S1 Zn1 [No. 156] by Stillinger-Weber (force field) -> volume 19.7 Å³ per atom [measured: S1 Zn1 (10-layer polytype, P63mc): volume = 19.76 Å³/atom (diffraction)]
W3MoS5Se3 [P3m1], +1.6% uniaxial strain along [11-20] by HSE06+D3(BJ) -> theoretical smallest direct gap 1.630 eV, energy relative to the unstrained cell 3.381 meV/atom, uniaxial stress, positive in tension 3.792 GPa
Ru2CuAl3 [Cmmm], at 7.5 GPa by PET-OMAD-S (machine-learned potential) -> lowest optical phonon at the zone centre (negative if imaginary) 147.4 cm⁻¹
KMnF2Cl2 [P4/mmm] by PET-OMat-S (machine-learned potential) -> volume 21.3 Å³ per atom
La2 Mn1 O2 [No. 139] by GGA-PBEsol (remark: not the ground state) -> volume 21.8 Å³ per atom
Rh3 Ru1 [No. 139] by PET-MAD-S 1.6 (machine-learned potential) -> formation energy 0.05 eV per atom
Ac1 Hg1 I1 O6 [No. 149], ε_biax = +3% in the (0001) plane by DD-PBE0+SOC -> theoretical smallest direct gap 3.693 eV
C1 K1 O3 [No. 167] by HISS -> theoretical band gap 0.00 eV
Al1 Cu1 Mg2 [No. 38] by GGA-PBEsol -> Poisson's ratio (Hill average) 0.264, longitudinal speed of sound in a polycrystal 5.696 km/s, transverse speed of sound in a polycrystal 3.228 km/s, elastic Debye temperature 412.6 K
In3AlO6 [R-3] by PBE0 -> theoretical band gap 4.10 eV
Be2 Cd2 S3 Se1 [No. 160] by PET-OMat-S+D3(BJ) (machine-learned potential) -> lowest optical phonon at the zone centre (negative if imaginary) 29.26 cm⁻¹
Ca2LuWO6 [C2/m], on the lattice of Sr2LuWO6 by AM05 -> density of states within about 0.2 eV of the Fermi level 0.458 states/eV per atom
Ba2 Cu1 Zn1 [No. 160], under 3 GPa by rev-vdW-DF2 -> volume 30.5 Å³ per atom
Mg2Pd [I4/mmm], on the lattice of Ti2Pd by r²SCAN -> density of states within about 0.2 eV of the Fermi level 0.317 states/eV per atom, mean Fermi velocity 8.871 10⁵ m/s, Drude plasma energy (mean over directions) 7.257 eV, Drude plasma energy (in the basal plane) 7.606 eV, Drude plasma energy (along c) 6.505 eV, resistivity times mean free path, ρλ (mean over directions) 9.825 10⁻¹⁶ Ω m²
Au2 Ge1 O3 [No. 9] by GGA-PBEsol -> shear modulus (Hill average) 16.18 GPa, Young's modulus (Hill average) 45.50 GPa, Poisson's ratio (Hill average) 0.406, longitudinal speed of sound in a polycrystal 3.286 km/s, transverse speed of sound in a polycrystal 1.307 km/s
Mg2AgGaSe4 [I-42m] by GGA-PBEsol -> hole mass (harmonic mean over directions) 0.409 m_e, shear modulus (Hill average) 16.19 GPa, Young's modulus (Hill average) 44.07 GPa, elastic constant C11 67.49 GPa, elastic constant C12 48.04 GPa
Cl6 Cs1 In1 K2 [No. 146], ε_biax = -1% in the (0001) plane by GGA-PBEsol -> static dielectric constant 5.9
Ba4 O12 Pb1 Zr3 [No. 229], uniaxial strain ∥ [111]: -0.8% by r²SCAN -> energy relative to the unstrained cell 0.649 meV/atom, uniaxial stress, positive in tension -1.732 GPa
chalcopyrite MgSiAs2, under 1 GPa by r²SCAN -> static dielectric constant 10.7
Al2 As3 B1 [No. 156] by r²SCAN -> lowest optical phonon at the zone centre (negative if imaginary) 70.29 cm⁻¹, mean lattice thermal conductivity at 300 K 34.74 W/(m K), lattice thermal conductivity across the c axis at 300 K 36.76 W/(m K), lattice thermal conductivity along the c axis at 300 K 30.69 W/(m K), mean lattice thermal conductivity at 300 K with a single isotope of each element 34.91 W/(m K)
Au2 Ga2 Se1 Te3 [No. 5] by GGA-PBEsol -> formation energy -0.20 eV per atom
YScAlN3 [P3m1], +1% uniaxial strain along [0001] by GGA-PBEsol (remark: doubtful: the gap is so narrow that the bands may be inverted) -> mean electron effective mass 0.27 electron masses
CsAgHgSe2 [I-4m2] by r²SCAN+D3(BJ)-ATM -> volume 28.7 Å³ per atom
Al6 B1 Ga1 N8 [No. 115], ε_biax = +1% in the (001) plane by GGA-PBEsol -> energy relative to the unstrained cell 1.782 meV/atom, mean in-plane stress, positive in tension 2.926 GPa